Calculated properties

| Formula | Space group | Case | experiment | Functional | Remark | Result |
|---|---|---|---|---|---|---|
| Zn2AcPAsN3 | #8 | - | - | r2SCAN meta-GGA | - | calculated band gap 1.42 eV |
| Ag2TeI4 | #87 | - | - | AM05 | - | mean electron mass 0.62 electron masses |
| LiCu3 | Pm-3m | +2.4% shear strain between [110] and [001] | - | DFT (PBEsol) | - | lowest optical phonon at the zone centre (negative if imaginary) 171.6 cm⁻¹ |
| AlSbO2 | C2/m | - | - | DFT (PBEsol) | - | volume 12.8 Å³ per atom |
| SiO2 | #9 | +0.8% (010) biaxial strain | unstrained SiO2 (Cc): volume = 14.74 Å³/atom (diffraction) | BKS (force field) | doubtful: it relaxed to a cell whose proportions differ from the given one's by over 8% | volume 14.8 Å³ per atom |
| In2ZnZr | #123 | - | - | r2SCAN meta-GGA | - | density 8.019 g/cm³; mean distance to the nearest neighbour 3.043 Å; lattice constant a 4.320 Å; lattice constant c 4.286 Å; mean distance from the In site to its 12 nearest neighbours 3.047 Å |
| MoAl | P4/nmm | - | - | PBEsol+DMFT | - | largest lasting moment of a d shell in the paramagnet 0.097 μB; largest instantaneous moment of a d shell 1.740 μB; mass enhancement of the quasiparticles 1.082 |
| Cd2ZnPbSe2Te2 | #8 | - | - | DFT (PBEsol) | - | volume 30.1 Å³ per atom |
| PbSnBe2Sb4 | #82 | - | - | HSEsol | - | calculated band gap 0.00 eV |
| Mg2CdZnSe4 | P-4m2 | +2% biaxial strain in the (110) plane, other dimensions held | - | HSE06 hybrid DFT | - | calculated smallest direct gap 2.481 eV |
| HgCdZn2S3Se | #6 | - | - | RS-DDH | - | calculated smallest direct gap 1.632 eV |
| AuBa2 | #225 | - | - | DFT-LDA | - | energy of formation -0.48 eV per atom |
| BiAl2SbTe4 | #10 | lattice parameters set to Al2BiAsTe4 values | - | DFT-LDA | - | calculated band gap 0.00 eV |
| MgCaRb2F6 | #225 | P = 1.5 GPa | - | r2SCAN meta-GGA | - | volume 14.9 Å³ per atom |
| Zr2PdSi2 | P4/mbm | - | - | PET-OMat-S (machine-learned potential) | - | bulk modulus 142 GPa |
| V2TiC2 | #166 | - | - | SevenNet-l3i5 (machine-learned potential) | without LO-TO splitting | top optical phonon 548 cm⁻¹ |
| L12 Al3Zr | #221 | P = 12 GPa | - | r2SCAN+SOC | - | density of states within about 0.2 eV of the Fermi level 0.400 states/eV per atom; mean Fermi velocity 7.712 10⁵ m/s |
| Pd2W | #71 | +1% (001) biaxial strain | - | AM05 | - | calculated band gap 0.00 eV |
| InAg5 | #189 | - | - | AM05 | - | lowest optical phonon at the zone centre (negative if imaginary) 75.05 cm⁻¹ |
| SrYAl4 | I-4m2 | - | - | SevenNet-0 (machine-learned potential) | - | bulk modulus 51 GPa |
| Pt4Al3GaGe4 | P-43m | - | - | DFT (PBEsol) | - | energy of mixing from PtAlGe and PtGaGe in the F-43m structure 0.214 meV/atom |
| TiPtGeSi | #31 | - | - | HSE06 hybrid DFT | - | density of states within about 0.2 eV of the Fermi level 0.267 states/eV per atom |
| Cu2SnSiAs4 | I-42m | - | - | DFT (PBEsol) | - | energy of formation 0.02 eV per atom |
| Ca2AgAl7 | P-4m2 | - | - | DFT (PBEsol) | - | resistivity at 300 K 14.6 μΩ cm |